Formula; Space group; System; measured; Functional; Remark; m_e* [m_e]
Bi2O6PbTi; No. 146; (0001)-plane biaxial strain: -1%; -; r²SCAN; doubtful; 1.03
Ge3Sn3N8; R3; -; -; GGA-PBE; -; 0.12
monoclinic HfO2; No. 14; (001)-plane biaxial strain: +3%; -; GGA-PBEsol; -; 1.41
MgCd5S6; P31m; +3% uniaxial strain along [0001], other dimensions held; -; r²SCAN; -; 0.18
vacancy-ordered double perovskite Cs2PdCl6; Fm-3m; -; -; GGA-PBE; -; 1.11
ordered Ge0.5Si0.5O2; No. 14; uniaxially strained by +2.25% along [001], zero transverse strain; -; GGA-PBEsol; -; 0.34
O10Ta3V; No. 6; -; -; optB88-vdW+U; doubtful; 1.88
Ga2Ge2O5; No. 164; at a pressure of 1.5 GPa; -; LDA; -; 0.95
PbSiO3; Pm-3m; +0.8% biaxial strain in the (111) plane; -; PBE+SOC; -; 0.27
corundum-type Ga2O3; -; uniaxially strained by +2% along [0001], zero transverse strain; Ga2O3 (alpha (corundum, rhombohedral), R-3c): electron mass = 0.316 m_e (film, along c, infrared ellipsometry); LDA; -; 0.22
Al4SSe2Te; No. 160; -; -; LDA; -; 0.42
ordered In0.5Ga0.5N; No. 115; -; -; GGA-PBEsol; doubtful: the gap is so narrow that the bands may be inverted; 0.05
Mg4ZrN4; P-43m; +0.5% biaxial strain in the (001) plane; -; optB88-vdW; -; 0.36
PbTi2SnO6; P4mm; -; -; GLLB-SC; doubtful; 1.22
RbSbF6; R-3; -; -; r²SCAN; -; 0.82
GeMg2O4; No. 164; uniaxially strained by +1.6% along [11-20], zero transverse strain; -; GGA-PBE; -; 0.37
Cl4Zr; No. 13; uniaxial [100] strain of -2%; -; LDA; doubtful; 2.99
ScIn2GaN4; Cmmm; +2.4% biaxial strain in the (001) plane; -; GGA-PBE; doubtful: the gap is so narrow that the bands may be inverted; 0.09
Al3InN6Sc2; No. 8; -4.5% biaxial strain in (001), no Poisson relaxation; -; r²SCAN; -; 0.54
GeMgO8V2; No. 38; -; -; GGA-PBE; doubtful; 1.48
ordered Mg0.375Zn0.625O; No. 156; sheared by +1.5% between the [11-20] and [0001] axes; -; PW91; -; 0.24
Cs2O3SSc2; No. 166; -; -; LDA; -; 0.38
β-BiI; -; -; electron mass = 0.15 m_e (2.6e+18 carriers per cm³, in the basal plane, Shubnikov-de Haas cyclotron mass); r2SCAN+D3(BJ); -; 0.20
BiNaO6SnTi; No. 146; uniaxial [11-20] strain of -3%; -; SCAN; -; 0.75